ordered HgTe<sub>0.5</sub>Se<sub>0.5</sub> (P3m1), (2+2) SL / WC / cell volume per atom 32.2 Å³ per atom
NbCrAlC (P63mc) / PET-OMat-S (machine-learned potential) / cell volume per atom 13.1 Å³ per atom
wurtzite GaAs / PW91 / cell volume per atom 23.9 Å³ per atom [expt.: GaAs (F-43m): volume = 22.59 Å³/atom (diffraction)]
ordered In<sub>0.5</sub>Ga<sub>0.5</sub>Sb<sub>0.25</sub>As<sub>0.75</sub> (R3m) / GGA-PBE / cell volume per atom 28.3 Å³ per atom
ordered Al<sub>0.5</sub>In<sub>0.5</sub>BN<sub>2</sub> (P3m1), (2+2) SL / MACE-MPA-0 (machine-learned potential) / cell volume per atom 9.4 Å³ per atom
Cs1 Rb1 Se1 (P4/nmm), (1+1) SL / GGA-PBE / cell volume per atom 47.7 Å³ per atom
FeRuCo3Ni3 (Pmm2), 2 + 2 superlattice / PET-OMat-S (machine-learned potential) / cell volume per atom 11.4 Å³ per atom
ferroelectric LiNbO3 (R3c) / GGA-PBEsol / cell volume per atom 10.5 Å³ per atom [expt.: volume = 10.63 Å³/atom (293 K, diffraction)]